DFT results

When unstrained MnAlGe (P4/nmm) is measured, the band gap is 0 eV (metallic, no gap). hybrid DFT (HSE06) gives Cu2Sb-type MnAlGe (ε_[100] = -0.5%, uniaxial) a calculated band-gap energy of 0.00 eV.
DFT (PBEsol) predicts that rhombohedral TiTaCo3Ni [R3m] has a calculated band-gap energy of 0.00 eV.
In experiments on unstrained Tl3AsSe3 (R3m), the band gap is 1.3 eV. HSE06@PBE predicts that rhombohedral Tl3AsSe3 [R3m] (+2.25% strain along the [1-100] axis, no transverse cell relaxation) has a calculated band-gap energy of 1.01 eV.
HISS+SOC predicts that tetragonal TaNb7 [I4/mmm] has a calculated band-gap energy of 0.00 eV.
hybrid DFT (HSE06) predicts that tetragonal Pd3Ag2 [P4/mmm] (+2% equibiaxial strain in (001), other strain components zero) has a calculated band-gap energy of 0.00 eV.
DFT (PBEsol) predicts that monoclinic Y5Mo2O12 [C2/m] has a calculated band-gap energy of 0.00 eV.
WC gives tetragonal PtZn8 [I4/mmm] (fixed PtPd8 cell) a calculated band-gap energy of 0.00 eV.
HSE12 gives La3Cu2Zn4 [C2/m] a calculated band-gap energy of 0.00 eV.